1. BeCd4Se2Te3 (Cm), (010) surface, 6.5 Å film: PBEsol+D3 E_vac − E_VBM 5.5 eV
2. CuI (P4/nmm), sheet, 2 layers: r2SCAN+D3(BJ) hole effective mass (harmonic mean over directions) 0.632 m₀
3. TaNb2WO8(010) surface (Cmm2), 10.5 Å thick film: r2SCAN meta-GGA density of states N(E) averaged over approximately EF ± 0.2 eV 0.370 states/eV per atom
4. PbNiI4 (C2/m), two-dimensional (2D) nanosheet, 1L: DFT-LDA EA 5.2 eV
5. aluminium nitride, film with its surfaces parallel to the (0001) planes, thickness ≈ 15 Å, Ga substituted for the outermost Al: DFT (PBEsol) EA 2.7 eV
6. InGa3S4 (P3m1), As substituting for S (site 2 of 4), 1 in 16: r2SCAN+rVV10 (remark: doubtful: it includes the strain energy of another functional's geometry) ΔE_sub 2.0 eV
7. BiNbC2 (R3m), two-dimensional (2D) nanosheet, 1L: HSE06@PBE (remark: doubtful) E_vac − E_VBM 6.1 eV
8. Ni3Sn3Bi(010) surface (Cm), 10.2 Å thick film: r2SCAN+rVV10 vacuum work function 4.5 eV
9. TiMo, film with its surfaces parallel to the (010) planes, ~12 Å slab cut parallel to the {110} planes of the cubic parent structure: r2SCAN meta-GGA vacuum work function 4.6 eV
10. CdCl2-type nickel diiodide: rev-vdW-DF2 (remark: not the ground state) lattice parameter a 3.918 angstrom, c 19.55 angstrom, ρ_calc 5.989 g/cm³, mean nearest-neighbour distance 2.721 angstrom, average layer-to-layer distance 6.519 angstrom [expt.: a = 3.892 Å (CdCl2 type), density = 5.834 g/cm³ (CdCl2 type, 298 K)]
11. ordered Ta0.5Nb0.5Ti3Si4 (Fmmm): revPBE cell volume per atom 15 Å³ per atom
12. ordered Ga0.2Al0.8P(100) surface (I-4m2), 7.8 Å thick film: DFT (PBE) computed band gap Eg 1.4 eV
13. In2NP(11-20) surface (P3m1), 3.8 Å thick film: DFT (PBEsol) E_vac − E_VBM 5.4 eV
14. RbVCl3 (P63/mmc): DFT (PBE) maximum site-projected spin moment 2.605 Bohr magnetons [expt.: ordered moment = 2.31 μB (for V, extrapolated to 0 K, by neutron scattering)]
15. NbWS2Se2 (Pm): r2SCAN+D3(BJ) lattice parameter a 5.752 angstrom, b lattice parameter 3.320 angstrom, c 12.59 angstrom, ∠(a, c) of the conventional cell 90.47 °
16. TiNbCN(11-20) surface (R3m), 9.2 Å thick film: DFT (PBEsol) vacuum work function 3.6 eV
17. YBi2O4Br (P4/mmm), I_Br, sublattice concentration 1/4: r2SCAN meta-GGA ΔE_sub 0.7 eV
18. Li3Mg (Fm-3m): PET-OMAD-S (machine-learned potential) cell volume per atom 20 Å³ per atom
19. Ca2ZnWO6 (P21/c): DFT-LDA hole effective mass (harmonic mean over directions) 0.765 m₀
20. rock-salt lanthanum monoselenide(001) surface (Fm-3m), 15.3 Å thick film: DFT (PBE) computed band gap Eg 0.0 eV [expt.: bulk LaSe (NaCl type, Fm-3m): band gap = 0 eV (a metal, no gap)]
21. Pb2SSe (R-3m): SevenNet-l3i5 (machine-learned potential) E_f -0.6 eV atom⁻¹
22. Mn9AgIr2N3 (P-3m1): PBE+rVV10L (remark: doubtful: it includes the strain energy of another functional's geometry) E_f -0.2 eV atom⁻¹
23. caesium hexafluorobismuthate(11-20) surface (R-3), 4.0 Å thick film: DFT (PBE) E_vac − E_VBM 9.4 eV
24. Al3PAs2 (P3m1), Vac_P^{×} (site 1 of 2), 36 atoms per supercell, pure elements as reference: MACE-MPA-0 (machine-learned potential) E_form 3.7 eV
25. α-MoB2 (P6/mmm), neutral B vacancy, 24-atom cell, B-rich: r2SCAN meta-GGA E_form -0.4 eV
26. ordered Hf0.5Zr0.5Ge0.5Si0.5O4 (Pm): vdW-DF2 cell volume per atom 11 Å³ per atom
27. MgCuO2 (P21/m), N_O (site 4 of 4), with 6.25% nitrogen: r2SCAN meta-GGA lattice parameter a 7.457 angstrom, b lattice parameter 2.874 angstrom, c 7.470 angstrom, mean distance between the dopant and its 6 nearest neighbours 2.102 angstrom, ΔV/V (per-atom volumes) 0.624 %
28. HfTaSi2 (R-3m), neutral Ta vacancy, 28-atom cell, from the pure elements: DFT (PBEsol) E_form 2.0 eV
29. ordered LiTa0.5Nb0.5O3 (R3): WC cell volume per atom 11 Å³ per atom
30. MgYGa(10-10) surface (P-62m), 18.5 Å thick film: DFT-LDA density of states N(E) averaged over approximately EF ± 0.2 eV 0.521 states/eV per atom
31. ordered Zr0.5Ti0.5Te1.25Se0.75, two-dimensional (2D) nanosheet: DFT (PBEsol) E_mix (reference: ZrTiSe4 and ZrTiTe4 sheets of the same type) 4.746 meV atom⁻¹
32. D019 Ni3Sn: RPBE (remark: doubtful: it includes the strain energy of another functional's geometry) E_f -0.1 eV atom⁻¹ [expt.: formation enthalpy = -93.8 kJ/mol (LT, 298 K)]